[DD-r2SCANH] C₅H₁₃Cl₃N₂Mn (space group P2₁, monoclinic): largest local spin magnetic moment μ_spin = 4.583 μ_B
[r2SCAN+SOC] RaMgAsH (space group P3m1): orientationally averaged effective hole mass (harmonic average) = 0.800 m₀
[DFT (PBEsol)] TaFe2B4 (space group Immm): total magnetic moment per atom = 0.26 μB/atom
[v2-sregTM] YRu₃Ni₂ intermetallic (space group P6/mmm, hexagonal): calculated bandgap = 0.00 eV
[PET-OMat-S (machine-learned potential)] LaYMgAl intermetallic (space group P4mm, tetragonal): polycrystalline shear modulus in the Voigt-Reuss-Hill approximation = 22.94 GPa, isotropic Young's modulus in the Voigt–Reuss–Hill (VRH) scheme = 58.20 GPa, elastic stiffness coefficient c11 = 57.25 GPa, elastic stiffness coefficient c12 = 35.82 GPa, elastic stiffness coefficient c13 = 35.97 GPa, elastic stiffness coefficient c33 = 48.38 GPa
[DFT (PBEsol)] iron arsenide Fe₃As (space group P6₃/mmc, hexagonal): total magnetic moment per atom = 1.50 μB/atom
[DFT (PBEsol)] copper cobalt tin sulfide Cu₂CoSnS₄ (space group Fmm2, orthorhombic), -2% uniaxial strain along [010]: largest local spin magnetic moment μ_spin = 1.853 μ_B, E(ε) − E(0) = 2.194 meV/atom, uniaxial stress (tension positive) = -1.807 GPa
[PBEsol+DMFT] RuCoSi (space group P4/nmm), -3% biaxial strain in the (001) plane: largest screened d-shell local moment in the paramagnetic phase = 0.290 μ_B, max. d-shell μ_inst = 1.477 μ_B, ratio of the quasiparticle effective mass to the band mass = 1.465
[DFT (PBEsol)] KCO₂H (space group Cmcm, orthorhombic), +2% biaxial strain in the (100) plane: V/N = 14.0 A^3/atom
[optB86b-vdW] Cr5B3 (space group I4/mcm): density of states N(E) averaged over approximately E_F ± 0.4 eV = 0.826 states/eV per atom
[CHGNet 0.3.0 (machine-learned potential)] CoGeF₄ (space group Pmn2₁, orthorhombic) (remark: doubtful: it relaxed to a cell whose proportions differ from the given one's by over 8%): lowest zone-center optical phonon frequency (negative if imaginary) = 17.26 cm^-1
[DFT (PBEsol)] Mn₃Fe₂Co₂ intermetallic (space group Fmmm, orthorhombic), +2.4% uniaxial strain along [001]: total magnetic moment per atom = 1.51 μB/atom
[EAM (force field)] Ni₃CuAl₆ intermetallic (space group P3m1, trigonal): V/N = 15.8 A^3/atom
[mBEEF] Fe₃CoNi₈ intermetallic (space group Cmmm, orthorhombic), +1.5% biaxial strain in the (001) plane, other dimensions held: density of states N(E) averaged over approximately E_F ± 0.4 eV = 0.536 states/eV per atom, degree of spin polarisation around E_F = -47.26 %, largest local spin magnetic moment μ_spin = 3.138 μ_B
[HSE03] α-Sr₂CrO₄ (space group I4/mmm, tetragonal), spins up-up-down: largest local spin magnetic moment μ_spin = 1.637 μ_B
[optB88-vdW] gamma-TeO₂ (space group P2₁2₁2₁, orthorhombic), +4.5% shear strain between [010] and [100]: orientationally averaged effective hole mass (harmonic average) = 3.919 m₀
[DFT (r2SCAN)] calcium magnesium molybdenum oxide Ca₂MgMoO₆ (space group C2/m, monoclinic): optical absorption threshold at 10 per micron = 3.235 eV, power reflection coefficient at 589 nm = 18.05 %, index of refraction at 589 nm = 2.478, absorption index k at 589 nm = 0.000, index of refraction at 193 nm = 1.611, absorption index k at 193 nm = 0.085
[r2SCAN+rVV10] manganese bromide MnBr₂ (space group C2/m, monoclinic): orientationally averaged effective hole mass (harmonic average) = 1.010 m₀, largest local spin magnetic moment μ_spin = 4.594 μ_B; vs experiment: MnBr2 (CdI2 type, P-3m1): ordered moment = 5 μB (for Mn)
[PET-OMat-S (machine-learned potential)] Ba8Te3SeH8 (space group C2/m): lowest zone-center optical phonon frequency (negative if imaginary) = 42.26 cm^-1
[hybrid DFT (HSE06)] niobium nickel germanide NbNi₆Ge₆ (space group P6/mmm, hexagonal): calculated bandgap = 0.00 eV
[DFT-LDA] Sr₂CuO₂I (space group R3̄m, rhombohedral), -1.6% biaxial strain in the (0001) plane: calculated bandgap = 2.27 eV
[SCAN+rVV10] bismuth telluride Bi₈Te₃ (space group R3̄m, rhombohedral), -1% uniaxial strain along [0001]: E(ε) − E(0) = 0.320 meV/atom, uniaxial stress (tension positive) = -0.352 GPa
[DFT (r2SCAN)] Cd₃Sn₂S₃Te₂ (space group R3m, rhombohedral) (remark: doubtful: it includes the strain energy of another functional's geometry): formation energy = -0.44 eV atom⁻¹
[DFT (r2SCAN)] indium antimonide InSb (space group Cmcm, orthorhombic), +0.5% biaxial strain in the (010) plane: V/N = 29.0 A^3/atom; vs experiment: unstrained InSb (F-43m): volume = 33.85 Å³/atom (diffraction)